Computed values

CdZnSSe (P3m1) | DFT (PBE) | theoretical band gap 0.70 eV [experiment: Cd0.5Zn0.5S0.5Se0.5 (wurtzite, P63mc): band gap 2.43 eV (film, 300 K, optical transmission)]
Ga2Al2P3Sb (Pm, no. 6) | BLYP (remark: doubtful: it includes the strain energy of another functional's geometry) | formation energy -0.51 eV/atom
CoNiSi2As2 (R3m, no. 160), strained +2.4% in shear between [1-100] and [11-20] | PET-OMat-S (machine-learned potential) | energy relative to the unstrained cell 0.341 meV/atom | shear stress 0.323 GPa
Ru8CuAl7 (I4/mmm, no. 139), +0.5% isotropic strain within the (001) plane | r2SCAN meta-GGA | strain normal to the (001) plane -0.475 %
MgLi2P (Pnma, no. 62) | MACE-MPA-0 (machine-learned potential) | elastic Debye temperature 495.4 K
ordered Na0.5Li0.5C (C2/c, no. 15), -1.5% isotropic strain within the (001) plane | DFT (PBE) | lattice constant a 6.344 Å | lattice constant b 6.103 Å | lattice constant c 6.213 Å | density 1.511 g/cm³ | mean distance to the nearest neighbour 1.812 Å | shortest distance from Li to its first shell of neighbours 2.202 Å
Ta2Ru2Ni3Si8 (R3m, no. 160), +1% isotropic strain within the (0001) plane | DFT (PBEsol) | lattice constant a 3.916 Å | lattice constant c 49.90 Å | density 7.254 g/cm³ | mean distance to the nearest neighbour 2.396 Å | shortest distance from Si to its first shell of neighbours 2.334 Å | longest distance from Si to its first shell of neighbours 2.956 Å
Fe2PtPdNi4 (Pmmm, no. 47) | DFT (PBEsol) | formation energy -0.10 eV/atom
Sc5Al3N8 (R-3m), at 12 GPa | PBE0 | theoretical band gap 2.07 eV
InGaSeTe (R3m), -3% biaxial strain in the (0001) plane | PBE+D3(BJ) | lattice constant a 3.938 Å | lattice constant c 25.36 Å | density 5.723 g/cm³ | mean distance to the nearest neighbour 2.628 Å | shortest distance from Se to its first shell of neighbours 2.643 Å | longest distance from Se to its first shell of neighbours 2.643 Å
WMoGeSi3 (P4mm), +1% biaxial strain in the (001) plane | r2SCAN meta-GGA | strain normal to the (001) plane -0.351 %
GaAlAsSb (R3m), at 3 GPa | GW (G₀W₀@PBE) | theoretical smallest direct gap 1.212 eV
TiVGe2Si2 (C2, no. 5) | DFT-LDA | density of states within about 0.2 eV of the Fermi level 0.355 states/eV per atom
InGa2Sb2As (Imm2, no. 44) | PET-MAD-S 1.6 (machine-learned potential) | shear modulus (Hill average) 28.46 GPa | Young's modulus (Hill average) 71.86 GPa | Poisson's ratio (Hill average) 0.263 | Vickers hardness (empirical estimate) 4.297 GPa | longitudinal speed of sound in a polycrystal 4.003 km/s | transverse speed of sound in a polycrystal 2.271 km/s
W2CoB2 (Immm), +0.5% uniaxial strain along [100] | DFT (PBEsol) | longest distance from B to its first shell of neighbours 2.068 Å | mean transverse strain -0.150 %
Ti3NiSi4 (Pm, no. 6) | DFT (PBE) (remark: doubtful: it includes the strain energy of another functional's geometry) | formation energy -0.54 eV/atom
palladium(II) metaarsenate (P-31m, no. 162) | DFT (PBE) | lowest optical phonon at the zone centre (negative if imaginary) 166.4 cm⁻¹
Pb4SnSeTe4 (Imm2, no. 44), +2.4% axial strain in the [001] direction | DFT (PBE) | volume 34.4 Å³/atom
Cu2InGaS4 (I-4, no. 82), -0.5% isotropic strain within the (001) plane | DFT (PBE) | volume 20.4 Å³/atom
ordered In0.5Ga0.5P (Pmn21, no. 31) | GFN1-xTB (tight binding) | volume 24.1 Å³/atom
BiInSe2Te, sheet | HSE06@PBE (remark: doubtful) | electron affinity 4.57 eV
LiNb2AgO6 (R32, no. 155) | DFT (PBEsol) | theoretical band gap 1.33 eV
PdCuSnBi (P3m1, no. 156), at the lattice parameters of AuCuSnBi | WC | density of states within about 0.2 eV of the Fermi level 0.431 states/eV per atom
cubic tungstic oxide | r2SCAN meta-GGA | density 6.973 g/cm³ | mean distance to the nearest neighbour 1.904 Å | lattice constant a 3.808 Å [experiment: a = 3.772 Å (powder); WO3 (P21/c): density 7.16 g/cm³ (crystalline, approximate)]
lanthanum pyrosilicate (P21/m, no. 11) | r2SCAN meta-GGA | volume 14.8 Å³/atom [experiment: La2Si2O7 (P-1): volume 13.17 Å³/atom (diffraction)]
ordered Ge0.5Si0.5O2 (P21/c, no. 14), +1.5% axial strain in the [001] direction | rigid-ion Morse (force field) | volume 8.9 Å³/atom
KMnFeF6 (C2/c) | PBE+U | lattice constant a 10.59 Å | lattice constant b 10.72 Å | lattice constant c 7.423 Å | β of the conventional cell 134.2 °
ordered AlP0.6As0.4 (I-4m2, no. 119) | DFT (PBEsol) | lowest optical phonon at the zone centre (negative if imaginary) 79.44 cm⁻¹ | long-wavelength refractive index (mean over directions) 2.962
Ga6P4SbAs (Cm, no. 8) | GFN1-xTB (tight binding) | volume 23.6 Å³/atom
Ba2SnTiO6 (P4/mmm), -0.8% biaxial strain in the (001) plane | rigid-ion Morse (force field) | energy relative to the unstrained cell 1.440 meV/atom | mean in-plane stress, positive in tension -2.183 GPa
LaIrSi3 (I4mm, no. 107) | DFT (PBE) | density of states within about 0.2 eV of the Fermi level 0.313 states/eV per atom
MnSn2O5 (Cmcm, no. 63) | PBE+U | magnetic moment 0.00 μB/atom